Computed values

- Bi3SbSe6, sheet, +1% uniaxial strain in its plane, at right angles to a shortest lattice vector: GGA-PBEsol energy relative to the unstrained cell 0.524 meV/atom, uniaxial stress, positive in tension 0.610 N/m
- tetragonal SrCaHfIrO$_{6}$ (space group #82): GGA-PBE density of states within about 0.2 eV of the Fermi level 0.406 states/eV per atom, spin polarisation near the Fermi level -62.81 %, largest spin moment on one atom 0.567 μB
- sederholmite (nickel(II) selenide): SevenNet-0 (machine-learned potential) volume 15 Å³/atom [measured: volume 15.51 Å³/atom (diffraction)]
- tetragonal Pt$_{6}$ZnAl (space group #123): MACE-MPA-0 (machine-learned potential) (remark: without LO-TO splitting) highest zone-center phonon 196 cm-1
- Hf3ZrO8 (space group Amm2), +2% uniaxial strain along [001], other dimensions held: MACE-MPA-0 (machine-learned potential) energy relative to the unstrained cell 3.522 meV/atom, uniaxial stress, positive in tension 4.751 GPa
- TiTa (space group Cmmm), +1% biaxial strain in the (010) plane: GGA-PBE lattice constant a 3.318 Å, lattice constant b 4.589 Å, lattice constant c 4.682 Å, density 10.66 g/cm³, mean distance to the nearest neighbour 2.831 Å, shortest distance from Ti to its first shell of neighbours 2.831 Å
- Sc4AlN5 (space group I4/mmm): SevenNet-0 (machine-learned potential) volume 11 Å³/atom
- trigonal LiSbSe$_{2}$ (space group #156): HSE calculated band gap 0.6 eV
- TaCr4CN4 (space group P3m1): MACE-MPA-0 (machine-learned potential) formation energy -0.4 eV/atom
- Ca2HfZrO6 (space group P4/mmm): r²SCAN (remark: without LO-TO splitting) highest zone-center phonon 836 cm-1
- baddeleyite titania, at 7.5 GPa: HSE calculated band gap 3.6 eV [measured: TiO2 (anatase, I41/amd) at ambient pressure: band gap 3.2 eV]
- 8H-zinc(II) sulfide, +1% biaxial strain in the (10-10) plane, other dimensions held: GGA-PBEsol energy relative to the unstrained cell 1.809 meV/atom, mean in-plane stress, positive in tension 1.754 GPa
- tetragonal Co$_{2}$GaAl (space group #123): optB88-vdW volume 12 Å³/atom
- Li5AgCl6 (space group P-3m1): WC hole mass (harmonic mean over directions) 3.469 m_e
- rhombohedral Hf$_{3}$TiN$_{4}$ (space group #166): GGA-PBE density of states within about 0.2 eV of the Fermi level 0.326 states/eV per atom
- SnZnO2 (space group P3m1): r²SCAN volume 16 Å³/atom